First-principles data

Formula & Space group & System & Functional & Remark & Result & experiment \\
\hline
cyclohexasulfur (S) & - & under biaxial strain of -1.5% in the (11$\bar{2}$0) plane & DD-r2SCANH & - & calculated direct band gap 4.076 eV; median photon energy of the optical transitions 8.096 eV & - \\
monoclinic TaNb$_2$Ni$_2$Al$_7$ & Cm, No. 8 & uniaxial strain ε = -3% along [010] & PET-OMat-S (machine-learned potential) & - & volume 15.0 Å^3/atom & - \\
triclinic SrCa$_2$In$_2$As$_4$ & P$\bar{1}$, No. 2 & P$\bar{1}$ ordering & DFT-PBEsol & doubtful: the gap is so narrow that the bands may be inverted & hole effective mass m$_h$* harmonically averaged over directions 0.175 m_0 & - \\
monoclinic C$_{13}$H$_{10}$N$_4$Se$_5$ & C2, No. 5 & - & HSE06+D3(BJ) & doubtful & electron effective mass 2.74 m_0 & - \\
triclinic AlBrF & P$\bar{1}$, No. 2 & - & evGW0@PBEsol & - & calculated band-gap energy 5.26 eV & - \\
trigonal WTiSi$_2$C$_4$ & P3m1, No. 156 & P3m1 ordered phase, 40% dissimilar pairs & MS-B86bl & doubtful: the average over energy may be far from the value at the Fermi level itself, and can even change the other way & N(E) within ~0.4 eV of E$_F$ 0.257 states/eV per atom & - \\
Pb2S3 & P21/c & - & DFT-PBEsol & - & N(E) within ~0.4 eV of E$_F$ 0.293 states/eV per atom & - \\
fluorite ZrO$_2$ & - & - & mBJ & - & calculated direct band gap 4.966 eV & ZrO2 (monoclinic, P21/c): smallest direct gap = 5.3 eV (electron energy loss spectroscopy) \\
alpha-HgS & - & sheared by +3% between the [1$\bar{1}$00] and [11$\bar{2}$0] axes & r2SCAN+D3(BJ) & - & electron effective mass 0.59 m_0 & unstrained HgS (β, F-43m): electron mass = 0.028 m_e \\
tetragonal TaCu$_5$ & P4/mmm, No. 123 & - & MACE-MPA-0 (machine-learned potential) & - & bulk modulus B 128 GPa & - \\
Nb2Ga3 & Cmcm & - & optPBE-vdW & doubtful: it includes the strain energy of another functional's geometry & formation energy per atom -0.08 eV/atom & - \\
tetragonal TaV$_2$Mo$_2$Si$_{10}$ & I4/mmm, No. 139 & - & MACE-MPA-0 (machine-learned potential) & - & volume 13.4 Å^3/atom & - \\
Pb3Mg2Se5 & R-3m & -1% biaxial strain in the (11-20) plane & DFT-r2SCAN & - & volume 25.5 Å^3/atom & - \\
monoclinic AuIn & P2$_1$/m, No. 11 & - & optPBE-vdW & - & volume 22.5 Å^3/atom & - \\
tetragonal VFeCoSi & P4$_2$22, No. 93 & - & DFT-PBEsol & - & N(E) within ~0.4 eV of E$_F$ 0.949 states/eV per atom; spin polarisation in the vicinity of the Fermi level 32.70 %; largest on-site spin moment 0.799 μ_B & - \\
trigonal Hf$_2$NbS$_3$Te$_3$ & P3m1, No. 156 & under biaxial strain of -2% in the (0001) plane & rev-vdW-DF2 & - & volume 23.7 Å^3/atom & - \\